DFT results

| Compound | Symmetry | Case | Method | Volume [Å^3/atom] | expt. |
|---|---|---|---|---|---|
| fluorite-type strontium chloride | - | +3% (001) biaxial strain | PBE+D3(BJ) | 29.3 | unstrained SrCl2 (Fm-3m): volume = 28.30 Å³/atom (diffraction) |
| YPtSb (yttrium platinum antimonide) | F$\bar{4}$3m | 2 GPa | DFT-LDA | 22.3 | YPtSb (F-43m) at ambient pressure: volume = 23.05 Å³/atom (diffraction) |
| cubic gallium phosphide | - | +1.2% (001) biaxial strain | SCAN | 20.6 | unstrained GaP (F-43m): volume = 20.24 Å³/atom (diffraction) |
| B2 rhodium aluminide | Pm$\bar{3}$m | - | r2SCAN meta-GGA | 13.4 | - |
| NbCu$_{3}$ | Pm$\bar{3}$m | - | DFT (PBEsol) | 13.4 | - |
| CaWO4 | I41/a | - | PET-OMAD-S (machine-learned potential) | 12.8 | volume = 13.02 Å³/atom (298 K, diffraction) |
| Na$_{2}$HgO$_{2}$ | I4/mmm | -1.5% (001) biaxial strain | PBE+D3(BJ) | 15.0 | unstrained Na2HgO2 (I4/mmm): volume = 15.49 Å³/atom (diffraction) |
| NiAs-type lanthanum monoiodide | - | - | DFT (PBEsol) | 31.3 | volume = 32.46 Å³/atom (diffraction) |
| fcc iridium | - | - | PET-OMat-S (machine-learned potential) | 14.5 | volume = 14.15 Å³/atom (diffraction) |
| TiMoVC$_{2}$ | R3m | - | DFT (PBEsol) | 10.9 | - |
| tetragonal hafnium dihydride | - | -0.8% (001) biaxial strain | RPBE | 8.9 | unstrained HfH2 (I4/mmm): volume = 8.77 Å³/atom (diffraction) |
| NbVN$_{2}$ | P$\bar{6}$m2 | - | PET-OMAD-S (machine-learned potential) | 9.6 | - |
| RhNiTi$_{2}$ | P4/mmm | - | DFT (PBEsol) | 13.7 | - |
| thortveitite (scandium disilicate) | C2/m | - | DFT-LDA | 11.2 | volume = 11.47 Å³/atom (diffraction) |
| zinc blende ZnSe | - | - | MS2 | 22.6 | volume = 22.76 Å³/atom (diffraction) |
| Mo$_{2}$CGe | P$\bar{6}$m2 | - | DFT-LDA | 12.6 | - |
| TiWRuCu | P4mm | - | r2SCAN meta-GGA | 14.3 | - |
| cubic boron arsenide | - | -1.5% (001) biaxial strain | PBE+D3(BJ) | 13.3 | unstrained BAs (F-43m): volume = 13.63 Å³/atom (diffraction) |
| BGaP$_{2}$ | R3m | - | PET-OMat-S (machine-learned potential) | 16.1 | - |
| ordered Sc$_{0.5}$In$_{0.5}$N | P4/mmm | -1% (001) biaxial strain | DFT (PBEsol) | 11.7 | - |
| ScAgS$_{2}$ | P3m1 | - | r2SCAN meta-GGA | 20.9 | - |
| Ni$_{3}$S$_{2}$ (nickel subsulfide) | R32 | - | SevenNet-l3i5 (machine-learned potential) | 13.4 | volume = 13.50 Å³/atom (diffraction) |
| rock-salt HfN | Fm-3m | - | DFT (PBE) | 11.7 | volume = 11.53 Å³/atom (diffraction) |
| AlB2-type yttrium diboride | - | -2.4% (0001) biaxial strain | MACE-MPA-0 (machine-learned potential) | 11.5 | unstrained YB2 (P6/mmm): volume = 11.98 Å³/atom (diffraction) |